{"compound": "AgRhS2", "space_group": "P21/m", "method": "r2SCAN", "shear modulus [GPa]": 25, "Young's modulus [GPa]": 70}
{"compound": "Zr3Si2", "space_group": "P4/mbm", "system": "(111) surface", "method": "r2SCAN+rVV10", "surface energy [J/m²]": 2.29}
{"compound": "Bi3Ga5O12", "space_group": "Ia-3d", "system": "interstitial Na", "method": "the study of a defect in HSE06 (with r2SCAN's lattice and size correction)", "defect's donor level by HSE06, below the conduction-band bottom [eV]": 0.98, "defect's acceptor level by HSE06, above the valence-band top [eV]": 3.43, "defect's deepest level by HSE06, from the nearer band edge [eV]": 0.98}
{"compound": "Cd2Sn2BiP3", "space_group": "C2", "method": "r2SCAN+rVV10", "energy of the cheapest swap of two unlike atoms [eV]": 0.75}
{"compound": "CoGa4", "space_group": "Im-3m", "method": "r2SCAN", "density [g/cm³]": 6.73, "energy above competing phases [meV/atom]": 69, "cohesive energy [eV/atom]": 3.30, "states at Fermi level [per eV per atom]": 0.50}
{"compound": "Rb3SmF6", "space_group": "P21/c", "method": "r2SCAN", "depth of the self-trapped hole's level [eV]": 5.17, "hole self-trapping energy [eV]": 2.09, "hole hopping barrier [eV]": 0.137}
{"compound": "Cu4Al4(SO4)7(SeO4)", "space_group": "Cm", "method": "r2SCANh", "volume [Å³ per atom]": 12.6}
{"compound": "BaMn3O6", "space_group": "Pnma", "method": "r2SCAN", "computed least direct gap [eV]": 0.73}
{"compound": "MgFeCrO4", "space_group": "P4122", "method": "r2SCAN+U", "magnetic moment [μB per atom]": 0.29}
{"compound": "(110) ScZrFe4 surface", "space_group": "F-43m", "system": "slab: large", "method": "RPBE", "adsorption energy of S by RPBE [eV]": -3.15}
{"compound": "Sr2CuO2Br", "space_group": "R-3m", "method": "derived from HSE06, and from the study of self-trapping (r2SCAN+rVV10, with the carrier's self-interaction removed), with any spin-orbit correction", "computed band gap, with any spin-orbit shift, less the depth of the self-trapped hole's level [eV]": 3.10}
{"compound": "CuAu-ordered GaAlAs2", "space_group": "P-4m2", "method": "QSGW with the vertex", "band gap by QSGW with the vertex [eV]": 2.16, "least direct gap by QSGW with the vertex [eV]": 2.25}
{"compound": "HfZnAl", "space_group": "Cmmm", "method": "r2SCAN", "magnetic moment [μB per atom]": 0.00}
{"compound": "ZrCuGa", "space_group": "P63/mmc", "method": "r2SCAN", "shear modulus [GPa]": 73, "Young's modulus [GPa]": 186}
{"compound": "Nb2Te2Se", "space_group": "C2/m", "method": "r2SCAN", "formation energy [eV per atom]": -0.69}
{"compound": "Mg6ZnMnO8", "space_group": "P4/mmm", "method": "HSE06", "formation energy [eV per atom]": -2.50}
{"compound": "(101) Cu2CdGeTe2Se2 surface", "space_group": "Fmm2", "method": "r2SCAN", "surface energy [J/m²]": 0.39}
{"compound": "ordered In0.5Ga1.5O3", "space_group": "P-1", "system": "copper interstitial (Cu_i)", "method": "r2SCAN, against HSE06's band edges", "defect's deepest level, from the nearer band edge [eV]": 1.42}
{"compound": "Lu7Y8RuO16(O2)8", "space_group": "Cm", "system": "(130) surface", "method": "r2SCAN", "surface energy [J/m²]": 1.06}
{"compound": "monoclinic Y2O3", "space_group": "C2/m", "method": "r2SCAN", "depth of the self-trapped hole's level [eV]": 1.88, "hole self-trapping energy [eV]": 0.52, "depth of the level of a hole self-trapped on O [eV]": 1.88}
{"compound": "(041) CrB-type TaB surface", "method": "r2SCAN+rVV10", "work function [eV]": 4.73, "measured": "TaB (Cmcm): work function = 2.9 eV"}
{"compound": "bridgmanite (MgSiO3)", "method": "r2SCAN", "electronic permittivity by r2SCAN": 3.18, "measured": "MgSiO3 (Pbca): electronic permittivity = 2.76 (along a, 60 K, polarised infrared reflectance)"}
{"compound": "(10-1) Ca2MoN3 surface", "space_group": "C2/c", "method": "r2SCAN", "adsorption energy of H by r2SCAN [eV]": -0.64, "adsorption energy of S by r2SCAN [eV]": -2.05, "adsorption energy of H less that of S by r2SCAN [eV]": 1.41}
{"compound": "Y4Ag3In", "space_group": "R-3m", "method": "r2SCAN", "volume [Å³ per atom]": 24.6}